[r²SCANh] Sr5Nb4O15 [#165]: static dielectric constant = 62.4 [lab value: static permittivity = 40 (polycrystal, 93% dense, microwave resonator)]
[r²SCANh] KGaTe2 [#122]: static dielectric constant = 11.3
[r²SCANh] Ca2HoTaO6 [P21/c]: static dielectric constant = 30.0 [lab value: CaHo0.5Ta0.5O3 (alloy): static permittivity = 28 (ceramic, microwave frequency)]
[r²SCAN+rVV10] K2SeS2 [Cmc21]: static dielectric constant = 7.5
[hybrid DFT (HSE06)] Tb2SnSe4 [#10]: static dielectric constant = 42.7
[PBE0] strontium lutetium oxide [#63]: static dielectric constant = 17.2
[B3LYP] zincite (zinc oxide): static dielectric constant = 8.8 [lab value: static permittivity = 8.5 (wurtzite, averaged)]
[r²SCANh] jeppeite (K2Ti6O13) [C2/m]: static dielectric constant = 31.7
[r²SCANh] Ba2ZnWO6 [Fm-3m]: static dielectric constant = 31.6 [lab value: static permittivity = 29.1 (ceramic, at 6.8 GHz, sintered at 1330 C)]
[r²SCAN+U, with HSE06's ε∞] LiCrMo2O8 [#2]: static dielectric constant = 9.0
[hybrid DFT (HSE06)] SrY2O4 [Pnma]: static dielectric constant = 19.4 [lab value: static permittivity = 15.4 (polycrystal, microwave measurement at 11 GHz)]
[r²SCANh] Cs3IO5 [#63]: static dielectric constant = 8.3
[r²SCAN0] Y4Zr3O12 [#2]: static dielectric constant = 17.1
[hybrid DFT (HSE06)] fluorite thorium dioxide: static dielectric constant = 20.2 [lab value: static permittivity = 18.6 (bulk material)]
[r²SCAN, with HSE06's ε∞] Zn3Mn9O16 [#115]: static dielectric constant = 11.2
[hybrid DFT (HSE06)] Ga2Si2O7 [C2/m]: static dielectric constant = 12.2
[r²SCAN+U, with HSE06's ε∞] Rb2V3O8 [#100]: static dielectric constant = 7.4
[r²SCAN+rVV10] Na2MgSnS4 [#10]: static dielectric constant = 12.5
[DFT (r2SCAN)] ZnGa4As4S [#160]: static dielectric constant = 12.6
[hybrid DFT (HSE06)] rutile-type zirconia: static dielectric constant = 32.2 [lab value: ZrO2 (phase not stated): static permittivity = 25]
[r²SCAN+U, with HSE06's ε∞] CrP2O7 [#4]: static dielectric constant = 10.2
[r²SCAN0] Ba2Sn3O8 [P21/m]: static dielectric constant = 9.9
[r²SCAN+U, with HSE06's ε∞] NiTeO4 [P2/c]: static dielectric constant = 9.7
[r²SCANh] lithium orthotantalate [#13]: static dielectric constant = 17.1
[r²SCANh] Ba(SCN)Cl [#11]: static dielectric constant = 7.0
[r²SCANh] K2SrTi10O22 [Cm]: static dielectric constant = 32.1
[DFT (r2SCAN)] NaIn(CO3)2 [#148]: static dielectric constant = 6.9
[r²SCANh] chalcopyrite copper aluminum disulfide [#122]: static dielectric constant = 7.5 [lab value: static permittivity = 7.78 (average over crystal directions)]
[r²SCANh] Ag2Ta4O11 [R-3c]: static dielectric constant = 70.0
[r²SCANh] CuAu-ordered GaAlAs2 [P-4m2]: static dielectric constant = 11.2
[r²SCANh] titanium dioxide-II: static dielectric constant = 62.2 [lab value: TiO2 (tetragonal): static permittivity = 100 (at 1 MHz)]
[r²SCANh] HfSiO4 [I41/amd]: static dielectric constant = 11.3 [lab value: static permittivity = 9.71 (powder, LCR meter at 1 MHz)]